1. Sn₂Pb₆Se₅Te₃ in Pm, no. 6: r2SCAN+rVV10 computed band gap 0.48 eV
2. TaVCrC in P3̄m1, no. 164: LDA E_f -0.09 eV per atom
3. CdZnCl₄ in C2/m, no. 12: PBE+D3(BJ) lattice parameter along the a axis 11.82 Å, lattice constant b 3.684 Å, unit cell dimension c 6.445 Å, density 3.851 g/cm³, nearest-neighbor distance averaged over all atoms 2.507 Å, β angle of the conventional unit cell 100.9 °
4. CoCuIn2 in P4/mmm: LAK (remark: not the ground state) N(E) within ~0.2 eV of E_F 0.386 states/eV per atom, average band velocity magnitude at E_F 5.974 10⁵ m/s, near-E_F spin polarization -45.94 %, maximum spin magnetic moment on a single atom 1.259 Bohr magnetons
5. FeNi in Pm3̄m, no. 221: PBE magnetization M 1.74 Bohr magnetons per atom; vs observed: FeNi (alloy, Fm-3m): saturation moment per atom 1.64 μB (magnetic induction)
6. anatase-type zirconium dioxide: LDA cell volume per atom 13.9 Å^3/atom; vs observed: ZrO2 (P21/c): volume 11.73 Å³/atom (298 K, diffraction)
7. InGa₅P₆ in Cm, no. 8: r2SCAN cell volume per atom 21.1 Å^3/atom
8. Hf₃Ge₂ in P4/mbm, no. 127, (110) plane strained biaxially by -1%: r2SCAN N(E) within ~0.2 eV of E_F 0.599 states/eV per atom, strain energy 3.071 meV/atom, ⟨σ_∥⟩ (tension positive) -2.709 GPa
9. ABW-type CsAlSiO₄, +3.6% [010]/[001] shear strain: r2SCAN+D4 computed min. direct gap 5.363 eV
10. Al2NP in R3m: PBE0 computed band gap 0.91 eV
11. KNaBi2Hf4O12 in Pmm2, +1% biaxial strain in the (100) plane, other dimensions held: PBEsol hole conductivity effective mass (directional harmonic mean) 1.797 mₑ, ⟨σ_∥⟩ (tension positive) 3.286 GPa
12. C14 Laves phase CaCd₂: PET-OMat-S (machine-learned potential) cell volume per atom 25.8 Å^3/atom